How well do first-principles methods describe La2Mn3Cu9P7 (P-6)?

Volume
- calculated, DFT-r2SCAN: 14.79 Å³/atom
- experiment: 14.97 Å³/atom (173 K, diffraction)